Computed values

Within PBE+D3(BJ), In$_3$Se$_2$S (space group Cm, no. 8) is found to have a hole mass (harmonic mean over directions) of 0.177 m_e.
Within PBE, LiNa$_2$F$_3$ (space group P-3m1, no. 164) is found to have a lattice constant a of 3.182 Å, a lattice constant c of 7.876 Å, a density of 2.642 g/cm³, a mean distance to the nearest neighbour of 2.235 Å and a shortest distance between two atoms of 2.158 Å.
Ga at the Ge position (next to 1 Ge and 3 Si) in ordered Ge$_{0.4}$Si$_{0.6}$ (space group C2/m, no. 12) (1/12 substitution) was studied in r2SCAN (remark: doubtful), where its substitution energy equals 0.37 eV.
Vanadium at the W position in rhombohedral tungsten disulphide (25% V doping) was studied in PBE+D3(BJ), where its lattice constant a equals 3.158 Å, its lattice constant c equals 17.66 Å, its mean distance from the doped site to its 6 nearest neighbours equals 2.354 Å and its change in volume per atom equals -2.405 %.
Within PET-OMat-S (machine-learned potential), ZrHf$_2$C$_2$N (space group P2/m, no. 10) is found to have a shear modulus (Hill average) of 170.5 GPa, a Young's modulus (Hill average) of 412.4 GPa, a highest zone-centre vibration of the computed cell of 636.1 cm⁻¹, an energy of mixing from Hf2ZrN3 and Hf2ZrC3 in the P2/m structure of -62.75 meV/atom, a Poisson's ratio (Hill average) of 0.209 and a longitudinal speed of sound in a polycrystal of 6.543 km/s.
Within PBE, Mg at the Na position in ordered Na$_{0.5}$Li$_{0.5}$NbO$_3$ (space group R3, no. 146) (1/4 substitution) is found to have a substitution energy of -0.24 eV.
CdPbSeTe (11-20) (space group R3m, no. 160) (6.4 Å thick layer) was studied in HSE06, where its ionization energy equals 5.38 eV.
Within HSE06, a neutral Te vacancy (3-fold site) in a sheet of antimony tritelluride (Sb$_2$Te$_3$) (35 atoms per supercell) is found to have a computed gap between filled and empty levels of 0.489 eV.
Al$_4$Cu$_2$PtRu (space group Cmm2, no. 35) was studied in r2SCAN+rVV10, where its density of states within about 0.4 eV of the Fermi level equals 0.085 states/eV per atom.
A (0001) film of GaBa$_3$N$_3$ (film thickness ~8 Å, plane indexed on the ordered lattice) was studied in r2SCAN, where its electron affinity equals 2.07 eV.
A sheet of MoSeTe (space group P6$_3$mc, no. 186) (1 layer thick) was studied in r2SCAN+rVV10 (remark: doubtful), where its ionization energy equals 5.75 eV.
A neutral S vacancy in a sheet of ordered SnSe$_{0.5}$S$_{1.5}$ (36 atoms per supercell) was studied in HSE06@PBE (remark: doubtful), where its ionization energy equals 6.09 eV.
wurtzite cadmium telluride (11-20) (space group P6$_3$mc, no. 186) (11.6 Å thick layer) was studied in HSE06@PBE, where its computed smallest direct gap equals 2.034 eV. Measurements on CdTe (wurtzite, P63mc) find a band gap of 1.53 eV (nanostructure, micro-photoluminescence).
GeTiO$_4$ (space group P-42$_1$m, no. 113) was studied in r2SCAN, where its volume equals 9.9 Å³/atom.
Within r2SCAN, Nb at the W position in ordered W$_{0.5}$Mo$_{0.5}$O$_3$ (space group P4mm, no. 99) (1/4 substitution) (remark: doubtful: the cell's symmetry or starting geometry may have kept it from a lower structure) is found to have a net spin moment of the cell of 0.109 μB and a largest spin moment on one atom of 0.010 μB.
Within r2SCAN, Ge at the Bi position in BiLi (space group P4/mmm, no. 123) (1/16 substitution) is found to have a substitution energy of 0.67 eV.
Within HSE06@PBE, the (100) surface of CsLiTeO4 (space group I-4) (15.1 Å film) is found to have an ionization energy of 8.12 eV.
ordered Cd$_{0.8}$Hg$_{0.2}$Te (space group R3m, no. 160) was studied in Stillinger-Weber (force field), where its lowest optical phonon at the zone centre (negative if imaginary) equals 26.90 cm⁻¹.
Within HSE06@PBE, a sheet of ordered Sb$_2$Se$_{2.5}$S$_{0.5}$ (space group Pmn2$_1$, no. 31) (2L) is found to have a computed band gap of 1.34 eV.
Within SevenNet-l3i5 (machine-learned potential), CdKSb (100) (space group P4/nmm, no. 129) (9.6 Å thick layer) is found to have a surface energy of 0.23 J/m2.
Within PBEsol, SnSi$_5$ (space group I-4m2, no. 119) is found to have a formation energy of 0.09 eV/atom.
Within r2SCAN, Zn at the Ni position in nickel monosilicide (NiSi) (space group Pmmn, no. 59) (doped with 25% zinc and biaxially strained by +0.75% in the (001) plane) is found to have a density of states within about 0.4 eV of the Fermi level of 0.351 states/eV per atom.
Within PBE, Ga at the Si position in ordered Ge$_{1.5}$Si$_{1.5}$N$_4$ (space group R3, no. 146) (1/6 substitution) is found to have a lattice constant a of 9.508 Å, a lattice constant c of 5.836 Å, a mean distance from the doped site to its 4 nearest neighbours of 1.942 Å and a change in volume per atom of 2.210 %.
Within r2SCAN, SrRbCO$_3$F (space group P-6m2, no. 187) is found to have a volume of 16.6 Å³/atom. Measurements on it find a volume of 16.65 Å³/atom (293 K, diffraction).